Crystal	Symmetry	System	Method	Remark	Result	expt.
Zr2CN	P-3m1	neutral carbon-site vacancy (V_C) (site 1 of 2), supercell size: 36 atoms	SCAN	-	density of electronic states g(E) within roughly 0.4 eV on either side of the Fermi level 0.261 states/eV per atom	-
HfTiS2Se2	P-3m1	tantalum atom occupying a hafnium lattice site (Ta_Hf), 1 out of 4	PBE+D3(BJ)	doubtful	density of electronic states g(E) within roughly 0.4 eV on either side of the Fermi level 0.304 states/eV per atom	-
YCo2Au2As2	Pm	-	DFT (PBEsol)	-	density of electronic states g(E) within roughly 0.4 eV on either side of the Fermi level 0.734 states/eV per atom; spin polarization ratio near the Fermi energy -3.87 %	-
NbW	Cmmm	neutral oxygen interstitial defect (O_i), supercell size: 32 atoms	DFT (r2SCAN)	-	density of electronic states g(E) within roughly 0.4 eV on either side of the Fermi level 0.574 states/eV per atom	-
LuFeGaO4	R3m	neutral hydrogen interstitial defect (H_i), supercell size: 28 atoms	DFT (PBE)	doubtful	density of electronic states g(E) within roughly 0.4 eV on either side of the Fermi level 0.220 states/eV per atom; spin polarization ratio near the Fermi energy -90.19 %; highest spin moment of any atom 3.626 μ_B	-
NbSnS2	P6_3/mmc	neutral tin-site vacancy (V_Sn), supercell size: 32 atoms	DFT (r2SCAN)	-	density of electronic states g(E) within roughly 0.4 eV on either side of the Fermi level 0.402 states/eV per atom	-
TiTaNbC3	I4mm	-	DFT (PBE)	-	density of electronic states g(E) within roughly 0.4 eV on either side of the Fermi level 0.331 states/eV per atom	-
CoZnO2	P-4m2	neutral cobalt-on-zinc antisite defect (Co_Zn), supercell size: 32 atoms	DFT (r2SCAN)	-	density of electronic states g(E) within roughly 0.4 eV on either side of the Fermi level 0.041 states/eV per atom; spin polarization ratio near the Fermi energy 5.57 %; net spin magnetization integrated over the cell 3.001 μ_B; highest spin moment of any atom 2.315 μ_B	-
TiTaSi4	Amm2	neutral Si vacancy (site 2 of 4), 30-atom cell	DFT (PBE)	-	density of electronic states g(E) within roughly 0.4 eV on either side of the Fermi level 0.316 states/eV per atom	-
ordered Hf0.5Zr0.5Si	Pmc2_1	-	DFT (PBEsol)	-	density of electronic states g(E) within roughly 0.4 eV on either side of the Fermi level 0.291 states/eV per atom	-
hexagonal NiS	-	-	DFT (PBEsol)	-	density of electronic states g(E) within roughly 0.4 eV on either side of the Fermi level 0.702 states/eV per atom	-
AuAg7	Pmm2	neutral silver-site vacancy (V_Ag) (site 1 of 7), supercell size: 32 atoms	DFT (PBE)	-	density of electronic states g(E) within roughly 0.4 eV on either side of the Fermi level 0.262 states/eV per atom	-
AgCuSn	I4/mmm	Zn substituting for Sn, 25% Zn	SCAN	-	density of electronic states g(E) within roughly 0.4 eV on either side of the Fermi level 0.333 states/eV per atom	-
NbS	P-3m1	-	DFT (r2SCAN)	-	density of electronic states g(E) within roughly 0.4 eV on either side of the Fermi level 0.603 states/eV per atom	-
Ta2NbC3	P-3m1	neutral carbon-site vacancy (V_C) (next to 6 Ta), supercell size: 24 atoms	DFT (r2SCAN)	-	density of electronic states g(E) within roughly 0.4 eV on either side of the Fermi level 0.349 states/eV per atom	-
rocksalt TaC	-	-	DFT (LDA)	doubtful	density of electronic states g(E) within roughly 0.4 eV on either side of the Fermi level 0.304 states/eV per atom	-
ZrTiN2	Amm2	-	DFT (r2SCAN)	-	density of electronic states g(E) within roughly 0.4 eV on either side of the Fermi level 0.395 states/eV per atom	-
monoclinic TaS3	P21/m	P substituting for S (site 6 of 9), 1 in 36	DFT (r2SCAN)	-	density of electronic states g(E) within roughly 0.4 eV on either side of the Fermi level 0.114 states/eV per atom	-
L10 PdPt	-	neutral palladium-site vacancy (V_Pd), supercell size: 32 atoms	DFT (PBEsol)	-	density of electronic states g(E) within roughly 0.4 eV on either side of the Fermi level 1.467 states/eV per atom	-
NbWS2Se2	P-6m2	-	DFT (LDA)	doubtful	density of electronic states g(E) within roughly 0.4 eV on either side of the Fermi level 0.397 states/eV per atom	-
InAlNSb	R3m	neutral aluminum interstitial (Al_i), supercell size: 28 atoms	DFT (PBE)	-	density of electronic states g(E) within roughly 0.4 eV on either side of the Fermi level 0.224 states/eV per atom	-
Pd5CdAs	P4/mmm	-	DFT (PBEsol)	-	density of electronic states g(E) within roughly 0.4 eV on either side of the Fermi level 0.368 states/eV per atom	-
ScFeGe	P31m	-	DFT (PBEsol)	-	density of electronic states g(E) within roughly 0.4 eV on either side of the Fermi level 0.973 states/eV per atom; spin polarization ratio near the Fermi energy -45.04 %; highest spin moment of any atom 1.930 μ_B	ScFeGe (P-62m): ordered moment = 0.53 μB (for Fe, at 4 K, by neutron diffraction, on a single crystal)
HfZrTi2Si8	Cm	niobium atom occupying a titanium lattice site (Nb_Ti), 1 out of 4	DFT (r2SCAN)	-	density of electronic states g(E) within roughly 0.4 eV on either side of the Fermi level 0.299 states/eV per atom	-